| Crystal | Symmetry | Case | Method | Remark | Result | experiment |
|---|---|---|---|---|---|---|
| cinnabar-type HgSe | - | at 0.5 GPa | rev-vdW-DF2 | - | atomic volume 26.0 Å3/atom | HgSe (F-43m) at ambient pressure: volume 27.98 Å³/atom (diffraction) |
| Mg4PtRh | Cmmm | - | r2SCAN | - | formation energy -0.57 eV atom⁻¹ | - |
| Cd7Sn2 | P-31m | - | r²SCAN-L | doubtful: it includes the strain energy of another functional's geometry | formation energy 0.07 eV atom⁻¹ | - |
| PdPt2SbTe | P21/m | - | PET-OMat-S (machine-learned potential) | - | formation energy -0.28 eV atom⁻¹ | - |
| Nb4CO2N | P4/mmm | - | PBEsol | - | atomic volume 11.2 Å3/atom | - |
| ordered Cd0.6Zn0.4S0.6Te0.4 | I-4m2 | - | vdW-DF3-opt1 | - | atomic volume 26.2 Å3/atom | - |
| C6H2Cl2O4 | P2_1/c | at 1.5 GPa | r2SCAN | - | directionally averaged hole effective mass (harmonic mean) 2.512 m_e | - |
| HfTi2C2 | P3m1 | - | PBEsol | - | atomic volume 13.0 Å3/atom | - |
| kawazulite (Bi2Te2Se) | - | +4.5% uniaxial strain along [11-20], other dimensions held | HSE06+D3 | - | average distance from each atom to its closest neighbor 3.045 Å; minimum first-shell coordination distance d_min of Se 3.092 Å; longest Se bond length in the first coordination shell 3.129 Å | - |
| Ge3SeTe2 | P-3m1 | - | r2SCAN | - | atomic volume 25.0 Å3/atom | - |
| LuInCr2O8 | P-3m1 | - | HSE06 | doubtful: it includes the strain energy of another functional's geometry | formation energy -1.87 eV atom⁻¹ | - |
| UIn3 | Pm-3m | - | r2SCAN | not the ground state | electronic density of states near the Fermi level (within about 0.2 eV) 0.440 states/eV per atom; average band velocity magnitude at E_F 6.740 10⁵ m/s; spin polarization ratio near the Fermi energy -0.64 %; G_VRH 41.16 GPa; Young's modulus (Voigt–Reuss–Hill average) 102.9 GPa; single-crystal elastic constant C11 116.1 GPa | - |
| MgCePd2P2 | P-3m1 | - | PET-OMat-S (machine-learned potential) | - | G_VRH 39.16 GPa; Young's modulus (Voigt–Reuss–Hill average) 103.2 GPa; single-crystal elastic constant C11 225.9 GPa; single-crystal elastic constant C12 98.20 GPa; single-crystal elastic constant C13 56.27 GPa; single-crystal elastic constant C33 89.94 GPa | - |
| SrCo3O4 | Cmmm | - | PBEsol | - | electronic density of states near the Fermi level (within about 0.2 eV) 0.878 states/eV per atom; spin polarization ratio near the Fermi energy -96.82 %; G_VRH 38.28 GPa; Young's modulus (Voigt–Reuss–Hill average) 101.0 GPa; highest spin moment of any atom 2.060 μ_B; ν_H 0.319 | - |
| CuInTe2 | Pmn2_1 | -3% biaxial strain in the (001) plane | HSE06 | - | atomic volume 29.9 Å3/atom | unstrained CuInTe2 (I-42d): volume 29.33 Å³/atom (diffraction) |
| NiMgAs | F-43m | on the lattice of NiZnAs | mBEEF | - | electronic density of states near the Fermi level (within about 0.2 eV) 0.466 states/eV per atom; average band velocity magnitude at E_F 6.428 10⁵ m/s; highest spin moment of any atom 0.000 μ_B | - |
| C6H6 | Pbca | +0.75% biaxial strain in the (010) plane | r²SCAN+D3(BJ) | - | CBM effective mass 1.72 m_e | - |
| Nb5Ir7 | Pmm2 | - | CHGNet 0.3.0 (machine-learned potential) | doubtful: it relaxed to a cell whose proportions differ from the given one's by over 8% | atomic volume 16.1 Å3/atom | - |
| RbRuS2 | C2/c | at 1.5 GPa | HLE17 | - | electronic density of states near the Fermi level (within about 0.2 eV) 1.015 states/eV per atom | - |
| Li3RhH6 | C2/m | - | HSE06 | doubtful: it includes the strain energy of another functional's geometry | formation energy -0.48 eV atom⁻¹ | - |
| C2CuN2Se2 | C2/m | - | PBEsol+DMFT | - | largest long-lived d-shell local moment in the paramagnetic state 0.050 μ_B; largest instantaneous d-shell magnetic moment 0.419 μ_B; quasiparticle mass enhancement 1.020 | - |
| La2SbBr2 | P-3m1 | - | HSE06+D3(BJ) | doubtful: it includes the strain energy of another functional's geometry | formation energy -1.95 eV atom⁻¹ | - |
| CdClI | C2/m | - | r²SCAN+D3(BJ) | - | formation energy -1.16 eV atom⁻¹ | - |
| CaCoF5 | Immm | - | SCAN+rVV10 | - | magnetic moment per atom 0.00 μB/atom | - |